Calculated properties

Formula & Symmetry & Case & measured & Method & Remark & Result \\
\hline
wurtzite boron phosphide & - & +2.25% (11$\bar{2}$0) biaxial strain, out-of-plane dimension fixed & unstrained BP (zinc blende, F-43m): highest zone-centre phonon 794 cm⁻¹ (300 K, Raman scattering) & HSE06 & without LO-TO splitting & highest zone-center phonon frequency 817 cm⁻¹ \\
trigonal NaRhSe$_2$ (sodium rhodium selenide) & P$\bar{3}$m1, trigonal & - & - & MS2 & - & volume 20.4 Å³ per atom \\
Mg2ZrGeN4 & Pmn21 & - & - & TASK & - & calculated smallest direct gap 4.019 eV \\
trigonal Sr-Ca-Au-Ga compound SrCaAu$_2$Ga$_2$ & P$\bar{3}$m1, trigonal & - & - & HSE12s+SOC & without LO-TO splitting & highest zone-center phonon frequency 201 cm⁻¹ \\
trigonal ordered Mg$_{0.75}$Hg$_{0.25}$O & P3m1, trigonal & - & - & r2SCAN & doubtful & hole mass (harmonic mean over directions) 1.071 m_e \\
SrHe2TiF6 & Fm-3m & - & - & PBEsol & - & lowest optical phonon at the zone centre (negative if imaginary) 30.10 cm⁻¹; mean electronic relative permittivity 2.115; long-wavelength refractive index (mean over directions) 1.454; birefringence (extraordinary less ordinary index) 0.000 \\
Al3As2Sb & P3m1 & at 4 GPa & - & HSE06 & - & calculated smallest direct gap 1.138 eV \\
LiNbO3-type magnesium metatitanate & R3c, rhombohedral & +2% uniaxial deformation along [11$\bar{2}$0], cell otherwise fixed & unstrained MgTiO3 (R-3): band gap 3.7 eV (298 K) & HSE06 & - & calculated band gap 5.06 eV \\
tetragonal V-Al compound V$_2$Al$_3$ & P4/m, tetragonal & - & - & PET-MAD-S 1.6 (machine-learned potential) & - & shear modulus (Hill average) 67.55 GPa; Young's modulus (Hill average) 172.2 GPa; elastic constant C11 220.1 GPa; elastic constant C12 73.52 GPa; elastic constant C13 91.50 GPa; elastic constant C33 193.6 GPa \\
orthorhombic VZr$_2$CN$_2$ & Imm2, orthorhombic & - & - & PET-OMAD-S (machine-learned potential) & without LO-TO splitting & highest zone-center phonon frequency 650 cm⁻¹ \\
Ag4Cd2InGa & Cmmm & - & - & rev-vdW-DF2 & doubtful: it includes the strain energy of another functional's geometry & formation energy -0.01 eV per atom \\
trigonal NaScMnCl$_6$ (sodium scandium manganese chloride) & P312, trigonal & - & - & r2SCAN & - & formation energy -2.11 eV per atom \\
tetragonal Na$_4$GaBr$_5$ (sodium gallium bromide) & I4/m, tetragonal & - & - & r2SCAN & - & formation energy -1.63 eV per atom \\
orthorhombic TiV$_2$Si$_6$ (titanium vanadium silicide) & C222, orthorhombic & - & - & PET-MAD-S 1.6 (machine-learned potential) & without LO-TO splitting & highest zone-center phonon frequency 421 cm⁻¹ \\
trigonal MgCd$_3$Zn$_2$Se$_6$ (magnesium cadmium zinc selenide) & P3m1, trigonal & +2.4% (11$\bar{2}$0) biaxial strain, out-of-plane dimension fixed & - & PET-OMat-S (machine-learned potential) & - & energy relative to the unstrained cell 10.13 meV/atom; mean in-plane stress, positive in tension 2.348 GPa \\
orthorhombic BaNiSnSb (barium nickel tin antimonide) & Cmcm, orthorhombic & - & - & PBEsol & without LO-TO splitting & highest zone-center phonon frequency 215 cm⁻¹ \\
tetragonal Li-Sr-Bi compound LiSrBi & P4/nmm, tetragonal & - & - & SOGGA & - & hole mass (harmonic mean over directions) 0.142 m_e \\
Sc2In3GaN6 & C2/m & - & - & vdW-DF-cx & doubtful: it includes the strain energy of another functional's geometry & formation energy -0.65 eV per atom \\
Mo2Rh & I4/mmm & - & - & PBEsol+DMFT & - & largest lasting moment of a d shell in the paramagnet 0.031 μB; largest instantaneous moment of a d shell 1.763 μB; mass enhancement of the quasiparticles 1.121 \\
SbN9 & R-3 & - & - & optB86b-vdW & - & calculated smallest direct gap 2.818 eV \\
monoclinic Nb-V-Cr-Fe compound Nb$_6$V$_4$CrFe & C2/m, monoclinic & - & - & PET-OMat-S (machine-learned potential) & - & volume 15.5 Å³ per atom \\
tetragonal VTl$_2$F$_4$ (vanadium thallium fluoride) & I4/mmm, tetragonal & - & - & r2SCAN & - & net magnetic moment 0.43 μB per atom \\
rhombohedral BeHg$_2$Zn$_2$Te$_5$ (beryllium mercury zinc telluride) & R3m, rhombohedral & - & - & r2SCAN+SOC & - & calculated smallest direct gap 0.234 eV \\
tetragonal Zn$_5$OSe$_4$ & I$\bar{4}$m2, tetragonal & - & - & r2SCAN & - & hole mass (harmonic mean over directions) 0.313 m_e \\